We ran GGA-PBEsol on Zr3O (R32) and found that its unit-cell edge length a is 5.590 Å, its c lattice constant is 30.93 Å, its crystal density is 6.896 g/cc and its average nearest-neighbor distance is 2.247 Å. We ran GGA-PBEsol on CaCoSb2 (P4/nmm) (at 6 GPa) and found that its unit-cell edge length a is 4.178 Å, its c lattice constant is 9.356 Å, its crystal density is 6.964 g/cc, its average nearest-neighbor distance is 2.751 Å, its minimum first-shell coordination distance d_min of Sb is 2.480 Å and its distance from antimony to the furthest atom in its first coordination sphere is 3.185 Å. When HfSn4Se10 (P-3m1) (-0.5% equibiaxial strain in (0001)) is calculated with r2SCAN+D3(BJ), the unit-cell edge length a is 3.789 Å, the c lattice constant is 31.26 Å, the crystal density is 6.165 g/cc, the average nearest-neighbor distance is 2.696 Å, the minimum first-shell coordination distance d_min of Hf is 2.673 Å and the distance from hafnium to the furthest atom in its first coordination sphere is 2.673 Å. When Fe5Sn (C2/m) (moments aligned ferromagnetically) is calculated with r²SCAN, the unit-cell edge length a is 8.906 Å, the b is 4.174 Å, the c lattice constant is 5.203 Å, the crystal density is 8.405 g/cc, the average nearest-neighbor distance is 2.504 Å and the β (conventional cell) is 125.6 degrees. When TaCu6Al5 (Cmmm) is calculated with r²SCAN, the unit-cell edge length a is 4.073 Å, the b is 12.52 Å, the c lattice constant is 6.295 Å, the crystal density is 7.215 g/cc, the average nearest-neighbor distance is 2.521 Å and the minimum first-shell coordination distance d_min of Ta is 2.660 Å. When Nb2Ru3IrCo2 (Pmm2) (under 10 GPa pressure) is calculated with r²SCAN, the unit-cell edge length a is 3.754 Å, the b is 3.802 Å, the c lattice constant is 7.442 Å, the crystal density is 12.49 g/cc, the average nearest-neighbor distance is 2.607 Å and the minimum first-shell coordination distance d_min of Ir is 2.631 Å. We ran GGA-PBEsol on Hf2CrMn (Fm-3m) (-2% uniaxial strain along [111]) and found that its unit-cell edge length a is 6.323 Å, its crystal density is 12.20 g/cc, its average nearest-neighbor distance is 2.687 Å, its minimum first-shell coordination distance d_min of Cr is 2.692 Å, its distance from chromium to the furthest atom in its first coordination sphere is 2.753 Å and its mean transverse normal strain is 0.683 %. When CaWO4 (I41/a) (-1.5% uniaxial strain along [001]) is calculated with r²SCAN, the unit-cell edge length a is 5.276 Å, the c lattice constant is 11.19 Å, the crystal density is 6.140 g/cc, the average nearest-neighbor distance is 1.903 Å, the minimum first-shell coordination distance d_min of O is 1.799 Å and the distance from oxygen to the furthest atom in its first coordination sphere is 1.799 Å. As measured, unstrained CaWO4 (I41/a) has a density of 6.062 g/cm³ (293 K). As measured, unstrained CaWO4 (scheelite, I41/a) has a = 5.25, c = 11.4 Å. We ran r²SCAN on Mo2AlN (P63/mmc) and found that its unit-cell edge length a is 2.833 Å, its c lattice constant is 14.67 Å, its crystal density is 7.585 g/cc, its average nearest-neighbor distance is 2.318 Å, its minimum first-shell coordination distance d_min of N is 2.162 Å and its distance from nitrogen to the furthest atom in its first coordination sphere is 2.162 Å. We ran r²SCAN on ZnHg4Se2Te3 (I-4m2) (-1% equibiaxial strain in (001)) and found that its unit-cell edge length a is 4.432 Å, its c lattice constant is 32.11 Å, its crystal density is 7.417 g/cc, its average nearest-neighbor distance is 2.698 Å, its minimum first-shell coordination distance d_min of Se is 2.697 Å and its distance from selenium to the furthest atom in its first coordination sphere is 2.699 Å. We ran r²SCAN on TaRh2Al (P4/mmm) (-1% uniaxial strain along [110]) and found that its unit-cell edge length a is 2.877 Å, its c lattice constant is 6.936 Å, its crystal density is 11.97 g/cc, its average nearest-neighbor distance is 2.610 Å, its minimum first-shell coordination distance d_min of Rh is 2.555 Å and its distance from rhodium to the furthest atom in its first coordination sphere is 3.129 Å. We ran r²SCAN on MoW5Ir4Ni2 (Cm) (+2.4% biaxial strain in the (001) plane) and found that its unit-cell edge length a is 27.35 Å, its b is 2.820 Å, its c lattice constant is 4.676 Å, its crystal density is 17.83 g/cc, its average nearest-neighbor distance is 2.688 Å and its minimum first-shell coordination distance d_min of Ni is 2.641 Å. We ran r²SCAN on In4GaAlAs6 (Cm) (-0.8% equibiaxial strain in (001)) and found that its unit-cell edge length a is 18.26 Å, its b is 4.178 Å, its c lattice constant is 8.463 Å, its crystal density is 5.311 g/cc, its average nearest-neighbor distance is 2.547 Å and its minimum first-shell coordination distance d_min of In is 2.611 Å. We ran r²SCAN on IrIn2 (Fddd) (-1.5% equibiaxial strain in (001)) and found that its unit-cell edge length a is 5.279 Å, its b is 9.747 Å, its c lattice constant is 18.29 Å, its crystal density is 11.91 g/cc, its average nearest-neighbor distance is 2.724 Å and its minimum first-shell coordination distance d_min of In is 2.699 Å. When Cd3CaO4 (Cmmm) is calculated with HSE, the unit-cell edge length a is 6.678 Å, the b is 9.467 Å, the c lattice constant is 3.368 Å, the crystal density is 6.885 g/cc, the average nearest-neighbor distance is 2.364 Å and the minimum first-shell coordination distance d_min of Cd is 2.359 Å. We ran r²SCAN on Pd4Cu3Sn2 (C2/m) (-2% equibiaxial strain in (100)) and found that its unit-cell edge length a is 8.478 Å, its b is 3.995 Å, its c lattice constant is 8.034 Å, its crystal density is 10.72 g/cc, its average nearest-neighbor distance is 2.626 Å and its minimum first-shell coordination distance d_min of Sn is 2.621 Å. When silver arsenate (R3c) is calculated with r²SCAN, the unit-cell edge length a is 8.698 Å, the c lattice constant is 10.62 Å, the crystal density is 6.620 g/cc, the average nearest-neighbor distance is 1.919 Å, the minimum first-shell coordination distance d_min of As is 1.697 Å and the distance from arsenic to the furthest atom in its first coordination sphere is 1.716 Å. Experiment gives Ag3AsO4 (P-43n) a density of 6.66 g/cm³ (298 K). We ran HSE on K2PbCd2Te4 (C2/m) (-1% uniaxial strain along [100]) and found that its unit-cell edge length a is 17.11 Å, its b is 4.637 Å, its c lattice constant is 8.637 Å, its crystal density is 5.243 g/cc, its average nearest-neighbor distance is 3.050 Å and its minimum first-shell coordination distance d_min of Pb is 3.266 Å. We ran r2SCAN+D3(BJ) on C12H11Cl3CoN6 (P-1) (remark: doubtful: two programs disagree under rVV10) and found that its unit-cell edge length a is 6.673 Å. Measurements on it find a = 6.717, b = 9.674, c = 12.513 Å (single crystal, 100 K, single-crystal X-ray diffraction, on the paper's own axes). When C4F6 (R-3m) (under 1.5 GPa pressure) is calculated with HSE06+D3, the unit-cell edge length a is 7.402 Å, the c lattice constant is 7.808 Å, the crystal density is 2.179 g/cc, the average nearest-neighbor distance is 1.310 Å, the minimum first-shell coordination distance d_min of C is 1.190 Å and the distance from carbon to the furthest atom in its first coordination sphere is 1.454 Å. We ran GGA-PBEsol on ScFeC2 (Amm2) (+0.8% equibiaxial strain in (001)) and found that its unit-cell edge length a is 3.216 Å, its b is 4.496 Å, its c lattice constant is 5.739 Å, its crystal density is 4.997 g/cc, its average nearest-neighbor distance is 1.776 Å and its minimum first-shell coordination distance d_min of Sc is 2.432 Å. When plutonium(III) oxysulfide (P-3m1) is calculated with GGA-PBEsol, the unit-cell edge length a is 3.811 Å, the c lattice constant is 6.544 Å, the crystal density is 11.14 g/cc and the average nearest-neighbor distance is 2.400 Å. In experiments on it, a = 3.93, c = 6.77 Å (Ce2O2S type) and the density is 9.95 g/cm³ (X-ray). When HfTi7S8 (P-6m2) is calculated with r²SCAN, the unit-cell edge length a is 6.575 Å, the c lattice constant is 6.486 Å, the crystal density is 5.266 g/cc and the average nearest-neighbor distance is 2.485 Å. When PdAu3Ga6 (P3m1) (at 4 GPa) is calculated with r²SCAN, the unit-cell edge length a is 3.965 Å, the c lattice constant is 12.98 Å, the crystal density is 10.48 g/cc, the average nearest-neighbor distance is 2.561 Å, the minimum first-shell coordination distance d_min of Pd is 2.504 Å and the distance from palladium to the furthest atom in its first coordination sphere is 2.709 Å. When HfPt6Ag (Cmmm) (chemically ordered, P4/mmm) is calculated with r²SCAN, the unit-cell edge length a is 5.639 Å, the b is 5.655 Å, the c lattice constant is 7.959 Å, the crystal density is 19.07 g/cc and the average nearest-neighbor distance is 2.802 Å. When HfV8Mo2W (P3m1) (under 2.5 GPa pressure) is calculated with r²SCAN, the unit-cell edge length a is 4.990 Å, the c lattice constant is 8.042 Å, the crystal density is 9.211 g/cc, the average nearest-neighbor distance is 2.595 Å, the minimum first-shell coordination distance d_min of V is 2.442 Å and the distance from vanadium to the furthest atom in its first coordination sphere is 2.940 Å. When Co2AgSn4 (R-3m) is calculated with r²SCAN, the unit-cell edge length a is 4.172 Å, the c lattice constant is 27.23 Å, the crystal density is 8.503 g/cc and the average nearest-neighbor distance is 2.618 Å. We ran r²SCAN on TaNiGa (F-43m) and found that its unit-cell edge length a is 5.699 Å, its crystal density is 11.10 g/cc, its average nearest-neighbor distance is 2.468 Å and its shortest interatomic distance involving Ni is 2.468 Å. When In7P2As4Sb (R3m) (under 4 GPa pressure) is calculated with r²SCAN, the unit-cell edge length a is 4.235 Å, the c lattice constant is 72.83 Å, the crystal density is 5.669 g/cc and the average nearest-neighbor distance is 2.572 Å. We ran HSE06+D3 on selenium dioxide (Pmc21) (+2% equibiaxial strain in (010)) and found that its unit-cell edge length a is 5.172 Å, its b is 4.453 Å, its crystal density is 4.021 g/cc, its average nearest-neighbor distance is 1.676 Å, its minimum first-shell coordination distance d_min of O is 1.615 Å and its distance from oxygen to the furthest atom in its first coordination sphere is 1.797 Å. In the lab, unstrained SeO2 (selenolite, tetragonal, P42/mbc) shows a density of 4.161 g/cm³ (299 K, X-ray diffraction). We ran r²SCAN on NiPd5C2 (C2) and found that its unit-cell edge length a is 8.533 Å, its b is 5.064 Å, its c lattice constant is 5.589 Å, its crystal density is 10.12 g/cc, its average nearest-neighbor distance is 1.985 Å and its β (conventional cell) is 123.3 degrees. When Fe4CoSn2 (R-3m) (under 12 GPa pressure) is calculated with r²SCAN, the unit-cell edge length a is 4.164 Å, the c lattice constant is 18.35 Å, the crystal density is 9.393 g/cc, the average nearest-neighbor distance is 2.450 Å, the minimum first-shell coordination distance d_min of Sn is 2.571 Å and the distance from tin to the furthest atom in its first coordination sphere is 3.132 Å.